Calculated properties

r2SCAN+rVV10 predicts that Al(NO₃)₂F in P4bm has a ΔHf of -1.3 eV per atom.
r2SCAN meta-GGA predicts that CrMnAlC (100) in Pmma has a surface energy per unit area of 2.1 J/m².
r2SCAN meta-GGA gives Zr₅Co₂Pd₁₃ in P4/m a ΔHf of -0.7 eV per atom.
r2SCAN meta-GGA gives CeThO₄ in I4₁/amd a D_calc of 8.60 g cm⁻³, an energy above the convex hull of competing phases of 8 meV per atom and a crystal binding energy relative to isolated atoms of 7.49 eV per atom.
r2SCAN+rVV10 gives SbICl₂ in P1̄ a shear elastic modulus of 3 GPa and a Young modulus of 8 GPa.
r2SCAN+rVV10 predicts that B₂OS₂ in P3̄m1 (no spin) has an average volume per atom of 13 Å3/atom.
r2SCAN+rVV10 predicts that Mo₂Se₅ in P1 has a magnetic moment per atom of 0.0 μB per atom.
r2SCAN meta-GGA predicts that NaZnAl₂N₃ in Pbam has a D_calc of 3.83 g cm⁻³, an energy above the convex hull of competing phases of 50 meV per atom and a crystal binding energy relative to isolated atoms of 4.38 eV per atom.
r2SCAN meta-GGA predicts that MnFeIr in Imm2 (remark: with spin-orbit coupling) has an energy above the convex hull of competing phases of 103 meV per atom.
r2SCAN meta-GGA predicts that AlBO₃ in C2/m has an average volume per atom of 8 Å3/atom. Experiment gives AlBO3 (R-3c) a volume of 7.91 Å³/atom (diffraction).
r2SCAN meta-GGA predicts that Y9Fe4Ni2 in P-1 has a shear elastic modulus of 22 GPa and a Young modulus of 58 GPa.
HSE06 hybrid DFT predicts that ZnGa2S4 in R3m has a calculated smallest direct band-gap energy Eg,dir of 0.81 eV.
r2SCAN meta-GGA gives HfMnNiZn2Ge4 in Pmm2 (remark: the magnetic order is undecided) a maximum atomic magnetic moment μ_max of 3.49 μB, a saturation magnetic polarisation Js of 0.23 T, an absolute spin polarisation at the Fermi level of 0.00 % and an energy gain of the FM state over the most stable alternative spin configuration of 0.0 meV per magnetic atom.
derived from r2SCAN and from AFQMC on cohesion (with the RPA's size correction) gives CuBS₂ in I4̄2d an AFQMC cohesive energy density of 0.315 eV/Å³.
r2SCAN meta-GGA predicts that AuGaZrO₄ in P1̄ has an average volume per atom of 14 Å3/atom.
r2SCAN+rVV10 predicts that N₂S₃Cl in Pbca has a magnetic moment per atom of 0.0 μB per atom.